Task: estimate the CHGNet 0.3.0 (machine-learned potential) result for Au2CrO2 [P-3m1] (remark: without LO-TO splitting).
Answer: highest zone-center phonon frequency 480 cm-1

Q: What does GGA-PBEsol give for Sn2ClF5 [I4mm]?
A: The mean electron effective mass is 0.48 m_e.

Q: What does optB88-vdW give for rhombohedral Pb<sub>3</sub>Zn<sub>2</sub>SeTe<sub>4</sub> [R3m]?
A: The formation energy is -0.27 eV/atom.

Q: What does DFT-LDA give for Cs2AgTlCl6 [Fm-3m, no. 225] (remark: doubtful: it includes the strain energy of another functional's geometry)?
A: The formation energy is -1.44 eV/atom.

Q: What does GGA-PBEsol give for tetragonal Mg<sub>2</sub>Si [P4/nmm]?
A: The elastic constant C33 is 139.3 GPa, the elastic constant C44 is 33.50 GPa, the Poisson's ratio (Hill average) is 0.257, the longitudinal speed of sound in a polycrystal is 6.808 km/s, the transverse speed of sound in a polycrystal is 3.893 km/s and the elastic Debye temperature is 476.7 K.
As measured, Mg2Si (Fm-3m) has a Poisson's ratio of 0.18 and a Debye temperature of 398 K.

Q: What does r2SCAN meta-GGA give for orthorhombic InS [Pnnm]?
A: The volume is 24.8 Å³/atom.
Measurements on it find a volume of 23.29 Å³/atom (diffraction).

Task: estimate the r2SCAN+D3(BJ) result for Zn2SnSiP4 [I-4].
Answer: hole mass (harmonic mean over directions) 0.256 m_e

Task: estimate the r2SCAN meta-GGA result for tetragonal Ga<sub>2</sub>PN [P4/mmm].
Answer: lowest optical phonon at the zone centre (negative if imaginary) -255.2 cm⁻¹

Task: estimate the GFN1-xTB (tight binding) result for 10H-SiC [P3m1] (at 16 gigapascals).
Answer: volume 10.5 Å³/atom
In experiments on SiC (P3m1) at ambient pressure, the volume is 10.34 Å³/atom (diffraction).

Task: estimate the GGA-PBEsol result for HgSe [P3221] (remark: doubtful: two programs disagree under PBEsol).
Answer: calculated band gap 0.60 eV
When HgSe (F-43m) is measured, the band gap is 0.0 eV (zero-gap material).

Task: estimate the MACE-MPA-0 (machine-learned potential) result for Li3Tl2Br5 [C2/m] (+0.5% biaxial strain in the (001) plane).
Answer: volume 29.4 Å³/atom

Q: What does r2SCAN meta-GGA give for BaSrPd2Al4 [Amm2]?
A: The formation energy is -0.65 eV/atom.

Task: estimate the r2SCAN meta-GGA result for rhombohedral Ge<sub>3</sub>Sn<sub>6</sub>C [R3m] (at 6 gigapascals).
Answer: density of states within about 0.2 eV of the Fermi level 0.132 states/eV per atom

Q: What does GGA-PBEsol give for orthorhombic Hg<sub>3</sub>CdSe<sub>2</sub>Te<sub>2</sub> [Pmm2]?
A: The shear modulus (Hill average) is 13.66 GPa, the Young's modulus (Hill average) is 37.29 GPa, the Poisson's ratio (Hill average) is 0.365, the longitudinal speed of sound in a polycrystal is 2.941 km/s, the transverse speed of sound in a polycrystal is 1.355 km/s and the elastic Debye temperature is 144.0 K.

Q: What does PET-MAD-S 1.6+D3(BJ) (machine-learned potential) give for CdMg6S7 [R3m]?
A: The lowest optical phonon at the zone centre (negative if imaginary) is 31.80 cm⁻¹.

Q: What does GGA-PBEsol give for tetragonal HfMoSn [I4mm]?
A: The bulk modulus is 159 GPa.